First-principles data

| formula | symmetry | functional | atomic volume [Å³ per atom] | expt. |
|---|---|---|---|---|
| rhombohedral GaAl3In2Sc2O12 | R3 | DFT (PBE) | 10.5 | - |
| orthorhombic HfGeSi2O8 | C222 | DFT (PBEsol) | 10.4 | - |
| L12 Cu3Al | - | PET-OMat-S (machine-learned potential) | 12.4 | - |
| monoclinic HgCdPbSeTe2 | Cm | DFT (PBEsol) | 32.4 | - |
| orthorhombic GaSc4InN6 | Cmmm | DFT (PBEsol) | 11.2 | - |
| monoclinic Ni4Co | C2/m | EAM (force field) | 10.9 | - |
| orthorhombic AlGaAs2 | Pmn21 | DFT (PBE) | 23.8 | - |
| trigonal GaInAl2O6 | P-3m1 | PET-OMAD-S (machine-learned potential) | 10.3 | - |
| trigonal PdCo2 | P-3m1 | DFT (PBE) | 12.6 | - |
| rhombohedral Pd2NaO3 | R-3m | DFT (PBE) | 15.3 | - |
| rhombohedral MoTiSr3O8 | R3m | PET-MAD-S 1.6 (machine-learned potential) | 15.0 | - |
| inverse perovskite AlSc3C | - | DFT (PBEsol) | 17.9 | - |
| monoclinic NiPtRu2 | C2/m | SevenNet-l3i5 (machine-learned potential) | 13.8 | - |
| SnGe | F-43m | DFT (PBE) | 29.9 | - |
| monoclinic Cd2Au3 | C2/m | PW91 | 19.0 | - |
| orthorhombic zirconia | Pca21 | SevenNet-0 (machine-learned potential) | 11.8 | volume 11.28 Å³/atom (diffraction) |
| BaPbSn2O6 | Pmm2 | optB86b-vdW+U | 14.2 | - |
| orthorhombic tin monosulfide | Pnma | MACE-MPA-0 (machine-learned potential) | 26.1 | volume 24.31 Å³/atom (diffraction) |
| Cd2TiSnO6 | R3 | BLYP | 13.4 | - |
| orthorhombic Pt3RbCsS4 | Fmm2 | DFT (PBE) | 28.3 | - |
| triclinic Ga3InP3Sb | P1 | GFN1-xTB (tight binding) | 24.3 | - |
| NiFe | C2/m | DFT (PBE) | 11.4 | NiFe (P4/mmm): volume 11.49 Å³/atom (diffraction) |
| rock-salt AgF | Fm-3m | DFT (PBEsol) | 14.6 | volume 14.89 Å³/atom (diffraction) |
| LiVO3 | C2/c | DFT (PBEsol) | 15.3 | - |